- silicon phosphide [R$\bar{3}$m], at a pressure of 3 GPa: r2SCAN+D3(BJ) volume change -6.304 %
- Zn$_{2}$Pb$_{2}$AsP$_{2}$Sb [C2]: r²SCAN atomic volume 26.7 Å^3/atom
- Zr2Ti3MoC6 [P4/mmm]: GGA-PBEsol (remark: without LO-TO splitting) highest optical phonon frequency at Γ 679 1/cm
- Na$_{2}$Ga$_{2}$Se$_{3}$Te [C2]: PET-OMat-S (machine-learned potential) (remark: without LO-TO splitting) highest optical phonon frequency at Γ 235 1/cm
- Al2PSb [R3m]: GGA-PBEsol atomic volume 24.6 Å^3/atom
- Ce$_{4}$Mn$_{4}$SiGe$_{3}$ [I4mm], at a pressure of 20 GPa: HISS atomic volume 16.3 Å^3/atom
- Sr$_{4}$Bi$_{2}$O [I4mm]: HSE computed smallest valence-to-conduction band gap at the same k-point 1.606 eV
- HfWSi [Ima2]: OFR2 near-Fermi-level density of states (DOS, window half-width ≈ 0.2 eV) 0.508 states/eV per atom
- Fe3Ge [Pm-3m], -0.8% biaxial strain in the (001) plane: SevenNet-l3i5 (machine-learned potential) atomic volume 12.2 Å^3/atom; vs experimental value: unstrained Fe3Ge (P63/mmc): volume = 12.21 Å³/atom (diffraction)
- Sc4AgAl3 [Pmmm]: GGA-PBEsol bulk modulus B 84 GPa
- G-phase MnAl$_{12}$: r²SCAN near-Fermi-level density of states (DOS, window half-width ≈ 0.4 eV) 0.266 states/eV per atom
- Li$_{2}$YBiTe$_{4}$ [P2/m]: rev-vdW-DF2 (remark: doubtful) average electron effective mass 0.24 m_0
- MgAl$_{5}$ [P$\bar{6}$2m]: LDA (VWN) computed VBM–CBM gap 0.00 eV
- RbBrF$_{2}$ [R$\bar{3}$m], biaxially strained by -0.75% in the (0001) plane: SevenNet-l3i5 (machine-learned potential) (remark: doubtful: it relaxed to a cell whose proportions differ from the given one's by over 8%; without LO-TO splitting) highest optical phonon frequency at Γ 364 1/cm
- Ag2LiGaF6 [Fm-3m]: GGA-PBEsol (remark: doubtful) directionally averaged hole effective mass (harmonic mean) 2.597 m_0
- Ag$_{3}$ScIn$_{2}$Te$_{6}$ [C2]: r2SCAN0 computed VBM–CBM gap 2.19 eV
- Li$_{2}$Sr$_{2}$PSb [P$\bar{6}$m2]: r²SCAN directionally averaged hole effective mass (harmonic mean) 0.296 m_0
- TiNbRu$_{3}$Ga [Amm2], +3% uniaxial deformation along [001]: PET-OMat-S (machine-learned potential) (remark: without LO-TO splitting) highest optical phonon frequency at Γ 253 1/cm
- IrPd3 [Pm-3m]: SevenNet-0 (machine-learned potential) lowest zone-center optical phonon frequency (negative if imaginary) 68.49 1/cm
- TiCoAl5 [P4/mmm]: HISS computed VBM–CBM gap 0.00 eV
- Zr3AuN [Pm-3m]: r²SCAN lowest zone-center optical phonon frequency (negative if imaginary) 84.87 1/cm
- AlInSi$_{2}$S$_{6}$ [Cm]: r2SCAN+D3(BJ) lowest zone-center optical phonon frequency (negative if imaginary) 64.51 1/cm
- silicon [C2/m], -1% uniaxial deformation along [100]: r²SCAN atomic volume 20.8 Å^3/atom; vs experimental value: unstrained Si (Fd-3m): volume = 20.02 Å³/atom (diffraction)
- PbGeSTe [Cm]: GGA-PBEsol atomic volume 25.9 Å^3/atom